{"compound": "TaGe2", "space_group": "I4/mmm", "system": "on the lattice of MoGe2", "method": "PBEsol", "D(E) averaged from about 0.2 eV below to about 0.2 eV above EF [states/eV per atom]": 0.255, "⟨vF⟩ [10⁵ m/s]": 8.194}
{"compound": "rutile NbO2", "space_group": "P42/mnm", "method": "PBEsol", "D(E) averaged from about 0.2 eV below to about 0.2 eV above EF [states/eV per atom]": 0.518}
{"compound": "AlBiO6ScTi", "space_group": "R3", "system": "-1.6% equibiaxial strain in (0001)", "method": "PBEsol", "D(E) averaged from about 0.2 eV below to about 0.2 eV above EF [states/eV per atom]": 0.361, "spin polarisation near the Fermi level [%]": 20.08, "maximum site-projected spin moment [μ_B]": 0.198, "energy difference ΔE with respect to the unstrained lattice [meV/atom]": 1.773, "average in-plane normal stress (+ tensile, − compressive) [GPa]": 0.101}
{"compound": "Al4CuIr", "space_group": "P4/mmm", "method": "LDA", "D(E) averaged from about 0.2 eV below to about 0.2 eV above EF [states/eV per atom]": 0.405}
{"compound": "CdP2Sn", "space_group": "R3m", "system": "uniaxial strain ε = -0.8% along [1-100]", "method": "PBEsol", "D(E) averaged from about 0.2 eV below to about 0.2 eV above EF [states/eV per atom]": 0.136, "energy difference ΔE with respect to the unstrained lattice [meV/atom]": 0.278, "σ_uniaxial (tensile > 0) [GPa]": -0.388}
{"compound": "Ru2Co2Zn2SiGe", "space_group": "P-4m2", "method": "LDA", "remark": "doubtful", "D(E) averaged from about 0.2 eV below to about 0.2 eV above EF [states/eV per atom]": 0.404}
{"compound": "P2PdZr", "space_group": "P4/nmm", "system": "using the NiZrP2 cell parameters", "method": "PBEsol", "D(E) averaged from about 0.2 eV below to about 0.2 eV above EF [states/eV per atom]": 0.467}
{"compound": "HfCl3", "space_group": "P63/mcm", "system": "at 1 GPa", "method": "LDA", "remark": "doubtful", "D(E) averaged from about 0.2 eV below to about 0.2 eV above EF [states/eV per atom]": 0.363}
{"compound": "TaWTe4", "space_group": "P-6m2", "method": "SCAN", "D(E) averaged from about 0.2 eV below to about 0.2 eV above EF [states/eV per atom]": 0.504}
{"compound": "HfS4Sn", "space_group": "Cmmm", "system": "uniaxial strain ∥ [100]: +1.5%, transverse dimensions constant", "method": "optB88-vdW", "D(E) averaged from about 0.2 eV below to about 0.2 eV above EF [states/eV per atom]": 0.076}
{"compound": "MoP", "space_group": "P-6m2", "system": "-3% biaxial strain in the (0001) plane, other dimensions held", "method": "WC", "D(E) averaged from about 0.2 eV below to about 0.2 eV above EF [states/eV per atom]": 0.336, "⟨vF⟩ [10⁵ m/s]": 6.996, "energy difference ΔE with respect to the unstrained lattice [meV/atom]": 43.18, "average in-plane normal stress (+ tensile, − compressive) [GPa]": -17.07}
{"compound": "CrNa2O6Ti", "space_group": "P4/mmm", "method": "PBEsol", "D(E) averaged from about 0.2 eV below to about 0.2 eV above EF [states/eV per atom]": 0.270}
{"compound": "hcp Ru", "system": "external pressure of 2 GPa", "method": "PBE", "D(E) averaged from about 0.2 eV below to about 0.2 eV above EF [states/eV per atom]": 0.802, "⟨vF⟩ [10⁵ m/s]": 6.761}
{"compound": "NbV", "space_group": "Cmmm", "system": "+1.2% equibiaxial strain in (010)", "method": "PBEsol", "D(E) averaged from about 0.2 eV below to about 0.2 eV above EF [states/eV per atom]": 1.629, "⟨vF⟩ [10⁵ m/s]": 3.997, "average in-plane normal stress (+ tensile, − compressive) [GPa]": 2.297}
{"compound": "B2 RhZr", "method": "PBE", "D(E) averaged from about 0.2 eV below to about 0.2 eV above EF [states/eV per atom]": 0.971, "⟨vF⟩ [10⁵ m/s]": 5.391}
{"compound": "cubic CoO6Pb2Te", "system": "+2% equibiaxial strain in (001)", "method": "PBE", "remark": "not the ground state", "D(E) averaged from about 0.2 eV below to about 0.2 eV above EF [states/eV per atom]": 0.551, "spin polarisation near the Fermi level [%]": -99.20, "maximum site-projected spin moment [μ_B]": 2.536, "energy difference ΔE with respect to the unstrained lattice [meV/atom]": 1.325, "average in-plane normal stress (+ tensile, − compressive) [GPa]": 1.626, "expt.": "CoO6Pb2Te (P21/c): ordered moment = 2.43 μB (for Co, at 5 K, by neutron diffraction, on a powder)"}
{"compound": "InGa2N2As", "space_group": "P3m1", "method": "PBE+D3(BJ)", "D(E) averaged from about 0.2 eV below to about 0.2 eV above EF [states/eV per atom]": 0.116}
{"compound": "Ge2NiPd", "space_group": "Pmn21", "method": "PBEsol", "D(E) averaged from about 0.2 eV below to about 0.2 eV above EF [states/eV per atom]": 0.307}
{"compound": "Co5NiPd2", "space_group": "P3m1", "method": "PBE", "D(E) averaged from about 0.2 eV below to about 0.2 eV above EF [states/eV per atom]": 1.019, "spin polarisation near the Fermi level [%]": -63.04, "maximum site-projected spin moment [μ_B]": 1.881}
{"compound": "L10 NiFe", "space_group": "P4/mmm", "system": "+3% biaxial strain in the (110) plane, other dimensions held", "method": "LDA", "D(E) averaged from about 0.2 eV below to about 0.2 eV above EF [states/eV per atom]": 0.739, "⟨vF⟩ [10⁵ m/s]": 3.937, "spin polarisation near the Fermi level [%]": -20.88, "maximum site-projected spin moment [μ_B]": 2.401, "energy difference ΔE with respect to the unstrained lattice [meV/atom]": 28.06, "average in-plane normal stress (+ tensile, − compressive) [GPa]": 13.32, "expt.": "unstrained Fe0.5Ni0.5 (alloy, Fm-3m): ordered moment = 2.54 μB (single crystal, for Fe, 300 K, disordered, neutron scattering)"}
{"compound": "Fe4Mn", "space_group": "I4/mmm", "method": "PBEsol", "D(E) averaged from about 0.2 eV below to about 0.2 eV above EF [states/eV per atom]": 1.023, "spin polarisation near the Fermi level [%]": 44.35, "maximum site-projected spin moment [μ_B]": 2.215}
{"compound": "Mo2W5", "space_group": "I4/mmm", "system": "+1.2% equibiaxial strain in (001)", "method": "PBE", "D(E) averaged from about 0.2 eV below to about 0.2 eV above EF [states/eV per atom]": 0.525, "energy difference ΔE with respect to the unstrained lattice [meV/atom]": 7.597, "average in-plane normal stress (+ tensile, − compressive) [GPa]": 6.381}
{"compound": "Al4IrPt3", "space_group": "R3", "method": "r2SCAN", "D(E) averaged from about 0.2 eV below to about 0.2 eV above EF [states/eV per atom]": 0.431}
{"compound": "CrN3Ta2", "space_group": "P-6", "method": "PBE", "D(E) averaged from about 0.2 eV below to about 0.2 eV above EF [states/eV per atom]": 0.392, "spin polarisation near the Fermi level [%]": 71.45, "maximum site-projected spin moment [μ_B]": 1.490}